Computed values

When corundum vanadium trioxide is calculated with r2SCAN (remark: doubtful), the volume per atom is 10 Å³/atom. In experiments on it, the volume is 9.86 Å³/atom (diffraction).

We ran PET-OMat-S (machine-learned potential) on HgHfTe2 (space group P3m1) and found that its elastic stiffness coefficient c11 is 38.29 GPa, its elastic stiffness coefficient c12 is 6.60 GPa, its elastic stiffness coefficient c13 is 2.46 GPa, its elastic stiffness coefficient c33 is 6.60 GPa and its elastic stiffness coefficient c44 is -1.12 GPa.

When Al8N5P3 (space group P3m1) is calculated with PET-OMat-S (machine-learned potential), the volume per atom is 14 Å³/atom.

When FeAlB2O6 (space group R-3) is calculated with HISS (remark: not the ground state; doubtful), the conduction-band effective mass is 5.92 m₀.

We ran HSE06 on Zn3Cd2MgS6 (space group Pmm2) and found that its theoretical min. direct gap is 2.862 eV.

When Co4ZrHf (space group F-43m) is calculated with PBEsol (remark: without LO-TO splitting), the ω_max(Γ) is 321 cm⁻¹.

When TaZr2Si3C6 (space group P3m1) is calculated with PBEsol (remark: without LO-TO splitting), the ω_max(Γ) is 771 cm⁻¹.

When Zr3Rh2NiGa3 (space group P-62m) is calculated with PET-OMat-S (machine-learned potential), the lowest zone-centre optic mode frequency (negative when imaginary) is 105.8 cm⁻¹.